PBEsol gives rubidium sodium technetium oxide (Rb₂NaTcO₄) [No. 82] a V/N of 18.1 Å^3/atom.

Stillinger-Weber (force field) predicts that cadmium mercury zinc selenide (Cd₂HgZnSe₄) [No. 8] (remark: without LO-TO splitting) has a top zone-centre optical mode of 304 cm^-1.

r2SCAN predicts that rubidium zinc oxide (Rb₂ZnO₂) [No. 139] has an effective mass of electrons of 0.57 mₑ.

SevenNet-l3i5 (machine-learned potential) gives Cd₂OS [No. 8] (remark: without LO-TO splitting) a top zone-centre optical mode of 399 cm^-1.

LDA predicts that MgCo₃Al₂ intermetallic [No. 123] has a heat of formation of -0.32 eV atom⁻¹.

PBEsol predicts that gallium aluminum arsenide (GaAlAs₂) [No. 156] (+0.5% biaxial strain in the (0001) plane) has an energy difference ΔE with respect to the unstrained lattice of 0.516 meV atom⁻¹ and an average of the two in-plane principal stresses (tension taken as positive) of 0.801 GPa.

optB88-vdW predicts that titanium ruthenium molybdenum nitride (Ti₂RuMoN₄) [No. 187] (remark: doubtful: it includes the strain energy of another functional's geometry) has a heat of formation of -0.88 eV atom⁻¹.

HSE06 gives LuNbO4 [Pban] a theoretical smallest direct gap of 5.303 eV.

r2SCAN gives SrIrZn₂ intermetallic [No. 160] an in-plane ρ0 × λ (⊥ c) of 15.07 10⁻¹⁶ Ω m² and a c-axis resistivity scaling figure of merit (ρ0λ) of 31.23 10⁻¹⁶ Ω m².

LDA predicts that HfPtS4 [P-3m1] (+2% biaxial strain in the (0001) plane, other dimensions held) has an energy difference ΔE with respect to the unstrained lattice of 10.11 meV atom⁻¹ and an average of the two in-plane principal stresses (tension taken as positive) of 4.067 GPa.

r2SCAN gives YZrZnCd intermetallic [No. 139] (remark: without LO-TO splitting) a top zone-centre optical mode of 190 cm^-1.

MS2 predicts that HfTiHg intermetallic [No. 129] (on the lattice of HfTiAg) has a DOS within ~0.2 eV of EF of 0.959 states/eV per atom.

PBEsol predicts that tungsten germanide (W₇Ge) [No. 200] has a Poisson's ratio (Hill) of 0.320, a polycrystalline P-wave velocity of 5.035 km/s, a shear sound speed (polycrystalline) of 2.589 km/s and a Debye temperature ΘD from the average sound velocity of 345.3 K.

r2SCAN+rVV10 predicts that TiVSi₂C₄ [No. 6] has a V/N of 11.2 Å^3/atom.

MACE-MPA-0 (machine-learned potential) predicts that magnesium phosphide (MgP₂) [No. 33] has a Hill shear modulus of 15.66 GPa, a Hill-averaged Young's modulus of 42.94 GPa, a Poisson's ratio (Hill) of 0.371, a polycrystalline P-wave velocity of 6.063 km/s, a shear sound speed (polycrystalline) of 2.743 km/s and a Debye temperature ΘD from the average sound velocity of 324.1 K.

mBEEF predicts that strontium titanium lead oxide (Sr₂TiPbO₆) [No. 225] has a heat of formation of -2.62 eV atom⁻¹.

HSE06 gives manganese disilicide (MnSi₂) [No. 123] a heat of formation of 0.13 eV atom⁻¹.

sX-LDA gives Sn₂HfSiO₆ [No. 146] (-3% biaxial strain in the (0001) plane) a theoretical smallest direct gap of 3.719 eV, an energy difference ΔE with respect to the unstrained lattice of 26.28 meV atom⁻¹ and an average of the two in-plane principal stresses (tension taken as positive) of -9.590 GPa.

PBEsol gives MgYNS [No. 123] a heat of formation of -1.46 eV atom⁻¹.

HSE06 gives Cu₂ZnZrS₂Te₂ [No. 42] (at 4 GPa) a theoretical smallest direct gap of 1.869 eV.

SCAN gives Ti2CoAl8 [P4/mmm] a V/N of 15.1 Å^3/atom.

r2SCAN+SOC predicts that Cd₅HgS₄Te₂ [No. 1] has a V/N of 28.4 Å^3/atom.

r2SCAN+rVV10 gives hafnium selenide (Hf₃Se) [No. 63] (on the lattice of Ti3Se) a DOS within ~0.2 eV of EF of 0.388 states/eV per atom.

PBEsol predicts that lead tin telluride (Pb₅SnTe₆) [No. 12] has a V/N of 33.1 Å^3/atom.

WC gives gallium aluminum nitride (GaAl₄N₅) [No. 44] (remark: doubtful) an effective mass of electrons of 0.37 mₑ.

PBEsol gives silver thiophosphate (Ag₃PS₄) [No. 215] a V/N of 20.9 Å^3/atom. When Ag3PS4 (Pmn21) is measured, the volume is 21.32 Å³/atom (diffraction).

SOGGA gives cesium potassium zinc phosphide (Cs₂K₂ZnP₂) [No. 166] a bulk elastic modulus of 15 GPa.

LAK gives barium chromium niobium sulfide (Ba₂CrNbS₆) [No. 225] (remark: not the ground state; doubtful: it includes the strain energy of another functional's geometry) a heat of formation of -1.59 eV atom⁻¹.

PBEsol gives Sn₃PbGe₄Si₄ [No. 1] a bulk elastic modulus of 61 GPa.

MACE-MPA-0 (machine-learned potential) gives mercury magnesium zinc sulfide (Hg₂Mg₃ZnS₆) [No. 8] a heat of formation of -0.88 eV atom⁻¹.

vdW-DF3-opt1 predicts that Ba₂SrCa intermetallic [No. 35] has a heat of formation of 0.02 eV atom⁻¹.

r2SCAN gives V₅RhZn₂ intermetallic [No. 115] a volumetric mass density of 7.687 g/cm³, a mean distance to the closest neighbouring atom of 2.415 Å, a cell length a of 4.687 Å, a lattice parameter c of 4.803 Å and an average distance from the Zn site to its 12 nearest neighbors of 2.642 Å.